| Compound | Space group | System | Functional | Remark | Result | measured |
|---|---|---|---|---|---|---|
| Hf3ZrTi2N6 | P2/m | neutral C interstitial, 24-atom cell | PBEsol | - | largest displacement of a host atom 1.296 angstrom | - |
| LaB6 | Pm-3m | neutral B vacancy, 28-atom cell, La-rich | PBEsol | - | formation energy 2.90 eV | - |
| In$_{2}$AlP$_{3}$ (010) | Imm2 | film 18.2 angstroms in thickness | PBEsol | - | valence band maximum below the vacuum level 5.29 eV | - |
| Ruddlesden-Popper dibarium stannate | - | - | LDA | - | average volume per atom 15.8 Å³/atom | volume 16.17 Å³/atom (diffraction) |
| Cs2TiCl3Br3 | R3m | (11-20) surface, 11.1 Å film | PBEsol | - | valence band maximum below the vacuum level 6.48 eV | - |
| Sn2GeSiO8 | Pmmm | - | MACE-MPA-0+D3(BJ) (machine-learned potential) | - | bulk modulus K 218 GPa | - |
| Cu2GaAl2 | P3m1 | (11-20) surface, 8.2 Å film | PBEsol | doubtful | DOS near E$_{F}$ (about ±0.2 eV) 0.260 states/eV per atom | - |
| orthorhombic GeS | Pnma | sheet, 3 layers | rev-vdW-DF2 | - | average nearest-neighbor distance 2.443 angstrom; out-of-plane distance between the outermost atoms 13.19 angstrom; average interlayer spacing 5.282 angstrom | - |
| Sn$_{2}$GeSSe$_{5}$ | Cm | - | PET-OMat-S+D3(BJ) (machine-learned potential) | without LO-TO splitting | highest-frequency Γ mode without LO–TO splitting 293 cm^-1 | - |
| GeSi$_{2}$N$_{4}$ | Pm | Al$_{\mathrm{Ge}}$ (site 2 of 2), 1 of 4 replaced | PBEsol | doubtful: the moment doesn't fit the electron count, so bands are partly filled on this k-mesh | total spin magnetic moment of the cell 0.652 μB; largest local magnetic moment (spin contribution) 0.118 μB | - |
| yttrium diboride (YB$_{2}$) | - | (11$\bar{2}$0) slab, ~10 Å thick | PBEsol | - | calculated E$_{g}$ 0.00 eV | - |
| ZrSb | - | (001) slab, thickness ~8 Å, Ga replacing the outermost Sb atoms | PBEsol | - | average nearest-neighbor distance 2.863 angstrom; out-of-plane distance between the outermost atoms 6.069 angstrom; substituent–host nearest-neighbor distance in the film 2.817 angstrom | - |
| KCuS$_{2}$ (100) | Cmcm | film 8.1 angstroms in thickness | PBEsol+D3(BJ) | doubtful: it includes the strain energy of another functional's geometry | specific surface energy 0.41 J/m^2 | - |
| Ni$_{2}$In$_{3}$ (10$\bar{1}$0) | P$\bar{3}$m1 | film 7.5 angstroms in thickness | PBE | - | DOS near E$_{F}$ (about ±0.2 eV) 0.489 states/eV per atom | - |
| Ba2LaRuO6 | R-3, No. 148 | - | PBEsol | doubtful | largest local magnetic moment (spin contribution) 1.498 μB | Ba2LaRuO6 (P-1): ordered moment 1.96 μB (powder, for Ru, neutron diffraction) |
| TiTa$_{2}$NbAl$_{12}$ | Pmmm | neutral Nb$_{\mathrm{Al}}$ (site 5 of 6), 32 atoms per supercell | rSCAN | - | DOS near E$_{F}$ (about ±0.4 eV) 0.278 states/eV per atom | - |
| NiCu$_{6}$ (100) | C2/m | film 4.1 angstroms in thickness | r2SCAN | - | vacuum work function 4.70 eV | - |
| chromium(III) phosphide (CrP) | - | (001) slab, thickness ~9 Å, As replacing the outermost P atoms | PBE | doubtful | average nearest-neighbor distance 2.334 angstrom; out-of-plane distance between the outermost atoms 8.756 angstrom; substituent–host nearest-neighbor distance in the film 2.479 angstrom | - |
| barium zinc tungstate (Ba$_{2}$ZnWO$_{6}$) | Fm$\bar{3}$m | neutral V$_{\mathrm{Zn}}$, 40 atoms per supercell | PBE | doubtful: the moment doesn't fit the electron count, so bands are partly filled on this k-mesh | total spin magnetic moment of the cell 1.877 μB; largest local magnetic moment (spin contribution) 0.166 μB | - |
| RuO2 | P42/mnm | (100) surface, 11.2 Å film | AM05 | - | DOS near E$_{F}$ (about ±0.2 eV) 0.594 states/eV per atom | - |
| CoNi$_{3}$Pd$_{4}$ | R$\bar{3}$m | neutral Pd$_{\mathrm{Co}}$, 32 atoms per supercell | PBEsol | - | DOS near E$_{F}$ (about ±0.4 eV) 1.367 states/eV per atom; spin polarization near the Fermi level -63.10 %; total spin magnetic moment of the cell 20.25 μB; largest local magnetic moment (spin contribution) 2.068 μB | - |
| CsK$_{3}$ | P4/mmm | - | PBE+D3(BJ) | doubtful: it includes the strain energy of another functional's geometry | formation energy 0.01 eV/atom | - |
| W$_{2}$Mo$_{2}$Se$_{7}$Te | Pm | - | HSEsol | - | calculated E$_{g}$ 1.21 eV | - |
| β-Si3N4 | P63/m | (0001) surface, 5.8 Å film | vdW-DF-cx | - | valence band maximum below the vacuum level 6.14 eV | - |
| In$_{2}$GaAlAs$_{4}$ | R3m | neutral Al$_{\mathrm{As}}$ (next to 1 Ga and 3 In), 32 atoms per supercell | r2SCAN | doubtful | total spin magnetic moment of the cell 0.213 μB; largest local magnetic moment (spin contribution) 0.015 μB | - |
| alpha-lithium aluminium oxide (11$\bar{2}$0) | - | film 5.6 angstroms in thickness | PBEsol | - | average nearest-neighbor distance 1.846 angstrom; vertical distance between the film's topmost and bottommost nuclei 4.257 angstrom; shortest nearest-neighbor distance 1.769 angstrom | - |
| AgCuAu$_{2}$Sn$_{2}$ (100) | Immm | film 8.1 angstroms in thickness | PW91 | - | DOS near E$_{F}$ (about ±0.2 eV) 0.314 states/eV per atom | - |
| PbMg$_{5}$Te$_{2}$Se$_{4}$ | Cm | - | r2SCAN | - | density ρ 4.160 g/cc; average nearest-neighbor distance 2.632 angstrom; a 19.82 angstrom; b 4.392 angstrom; lattice parameter c 8.649 angstrom; lattice angle β of the conventional cell 107.4 deg | - |
| Ta$_{2}$BP (11$\bar{2}$0) | R$\bar{3}$m | film 10.0 angstroms in thickness | PBEsol | - | vacuum work function 4.50 eV | - |
| tungsten(IV) sulfide (WS$_{2}$) | Cm | - | PBE+D3(BJ) | - | density ρ 7.906 g/cc; average nearest-neighbor distance 2.407 angstrom; average bond length from W to its 6 closest atoms 2.407 angstrom | WS2 (P63/mmc): density 7.725 g/cm³ (single crystal, X-ray density, X-ray diffraction) |
| theta-CuGa$_{2}$ (001) | P4/mmm | film 11.5 angstroms in thickness | PBE | doubtful: it includes the strain energy of another functional's geometry | specific surface energy 0.79 J/m^2 | - |
| ZrTiS$_{4}$ | P$\bar{3}$m1 | neutral S$_{\mathrm{i}}$, vs. pure elements, 24 atoms/cell | PBE+D3(BJ) | - | formation energy 1.50 eV | - |